First-principles data

Task: estimate the LDA result for hexagonal GaP (gallium phosphide) (space group P63mc) (at 10 GPa).
Answer: volume 17.9 Å³ per atom
When GaP (F-43m) at ambient pressure is measured, the volume is 20.24 Å³/atom (diffraction).

Task: estimate the PET-MAD-S 1.6 (machine-learned potential) result for monoclinic Hf3Ti5Si8 (space group Pm).
Answer: lowest optical phonon at the zone centre (negative if imaginary) 106.9 cm⁻¹

Q: What does PBEsol give for trigonal MgZn2O3 (space group P3m1)?
A: The hole mass (harmonic mean over directions) is 0.729 m_e.

Task: estimate the WC result for GeSiO4 (space group I-4) (-1% biaxial strain in the (001) plane).
Answer: energy relative to the unstrained cell 0.347 meV/atom and mean in-plane stress, positive in tension -0.332 GPa

Q: What does PBEsol give for a nanosheet of ZrSe2 (zirconium diselenide) (uniaxial Δa/a0 = +2.4% at fixed transverse dimensions, with a the shortest lattice vector) (remark: without LO-TO splitting)?
A: The top optical phonon is 250 cm⁻¹.

Task: estimate the PET-OMat-S (machine-learned potential) result for TiIrNi2Si8 (space group Cmmm).
Answer: volume 14.6 Å³ per atom

Task: estimate the LDA result for NaGaS2 (space group P-6m2).
Answer: density of states within about 0.2 eV of the Fermi level 0.558 states/eV per atom

Q: What does GW (G0W0@PBE) give for rhombohedral Bi2S3 (bismuth sulfide) (space group R-3m) ((0001) biaxial strain, ε = -1.5%)?
A: The calculated band gap is 1.19 eV.
As measured, unstrained Bi2S3 (Pnma) has a band gap of 1.3 eV (direct).

Task: estimate the HSE06@PBE result for rhombohedral Li2TaNbO6 (space group R-3) (-1.2% axial strain in the [0001] direction).
Answer: calculated band gap 4.84 eV

Q: What does PBEsol give for hcp cadmium (at 2 GPa)?
A: The volume is 20.2 Å³ per atom.
In experiments on Cd (P63/mmc) at ambient pressure, the volume is 21.59 Å³/atom (diffraction).

Task: estimate the rSCAN result for orthorhombic TiTaO4 (space group Cmmm).
Answer: density of states within about 0.2 eV of the Fermi level 0.470 states/eV per atom, spin polarisation near the Fermi level 76.00 % and largest spin moment on one atom 0.574 μB

Task: estimate the PBEsol result for tetragonal KLaTi2O6 (space group I-42m).
Answer: lattice constant a 5.466 Å, lattice constant c 7.851 Å, density 5.234 g/cm³ and mean distance to the nearest neighbour 2.079 Å

Q: What does PBEsol give for wurtzite AlN (space group P63mc)?
A: The elastic constant C33 is 355.5 GPa and the elastic constant C44 is 111.7 GPa.
In experiments on it, the C33 is 395 GPa (hexagonal, single crystal, 298 K) and the C44 is 124.6 GPa (single crystal, 300 K).

Task: estimate the SevenNet-0 (machine-learned potential) result for orthorhombic MnFe2Co2Ni7 (space group Amm2) ((001) biaxial strain, ε = -3.6%).
Answer: energy relative to the unstrained cell 26.22 meV/atom and mean in-plane stress, positive in tension -11.32 GPa

Q: What does PBEsol give for a nanosheet of WTe2 (tungsten ditelluride) (uniaxial strain of +3% parallel to the shortest primitive vector)?
A: The calculated smallest direct gap is 1.060 eV.

Q: What does PBE+D3(BJ) give for trigonal InGaSSe (space group P3m1) ((0001) biaxial strain, ε = -2.4%)?
A: The strain normal to the (0001) plane is 1.486 %.

Task: estimate the PET-OMat-S (machine-learned potential) result for BiMn2SbO6 (space group R3).
Answer: lowest optical phonon at the zone centre (negative if imaginary) 79.61 cm⁻¹

Q: What does PBE give for C54-titanium disilicide ((001) biaxial strain, ε = -1%)?
A: The calculated band gap is 0.00 eV.
Experimentally, unstrained TiSi2 (Fddd) has a band gap of 0 eV (a metal, no gap).

Q: What does r2SCAN+D3(BJ)-ATM give for cubic LiAg3 (space group Pm-3m) (remark: doubtful)?
A: The density of states within about 0.2 eV of the Fermi level is 0.321 states/eV per atom and the mean Fermi velocity is 10.09 10⁵ m/s.

Task: estimate the r2SCAN result for orthorhombic Ba3HfZr2O9 (space group Amm2) (lattice fixed to that of Ba3HfTi2O9).
Answer: mean electron mass 0.49 electron masses

Q: What does PBEsol give for Zr2GeSiO8 (space group I-4) (remark: doubtful)?
A: The hole mass (harmonic mean over directions) is 1.489 m_e.

Task: estimate the RPBE result for tetragonal Ba2Bi (space group I4/mmm) ((001) biaxial strain, ε = +2%).
Answer: density of states within about 0.2 eV of the Fermi level 0.542 states/eV per atom

Q: What does PBEsol give for C15 MgZn2 (space group Fd-3m)?
A: The volume is 15.9 Å³ per atom.
Measurements on MgZn2 (P63/mmc) find a volume of 16.23 Å³/atom (diffraction).

Q: What does HSE06 give for tetragonal InScN2 (space group P-4m2) (lattice fixed to that of GaScN2)?
A: The calculated smallest direct gap is 3.730 eV.

Q: What does PBEsol give for rhombohedral CuAuO2 (space group R-3m)?
A: The volume is 14.0 Å³ per atom.

Q: What does PBE give for shandite-type Ni3Pb2Se2?
A: The density of states within about 0.2 eV of the Fermi level is 0.550 states/eV per atom.

Task: estimate the PBE result for tetragonal Ta6PtPd (space group P4/mmm).
Answer: density 16.55 g/cm³, mean distance to the nearest neighbour 2.829 Å, lattice constant a 4.525 Å, lattice constant c 6.795 Å and mean distance from the Ta site to its 12 nearest neighbours 2.953 Å

Task: estimate the PET-OMat-S (machine-learned potential) result for trigonal Ti4Ta2CN (space group P-3m1).
Answer: volume 14.2 Å³ per atom

Task: estimate the PBE result for tetragonal CuAl (space group P4/mmm).
Answer: volume 13.4 Å³ per atom
As measured, CuAl (C2/m) has a volume of 14.03 Å³/atom (diffraction).

Q: What does PBE give for hexagonal HfZrN2 (space group P-6m2) ((11-20) biaxial strain, ε = +1.5%)?
A: The volume is 12.2 Å³ per atom.

Q: What does PBEsol give for layered lithium niobite ((11-20) biaxial strain, ε = -2%)?
A: The lattice constant a is 2.854 Å, the lattice constant c is 10.18 Å, the density is 6.014 g/cm³, the mean distance to the nearest neighbour is 2.056 Å, the shortest distance from O to its first shell of neighbours is 2.041 Å and the longest distance from O to its first shell of neighbours is 2.123 Å.
In experiments on unstrained LiNbO2 (P63/mmc), a = 2.9, c = 10.46 Å (experimental value quoted from earlier work).

Task: estimate the TPSS result for monoclinic BaSc2ZrS4 (space group C2/m).
Answer: density of states within about 0.2 eV of the Fermi level 0.395 states/eV per atom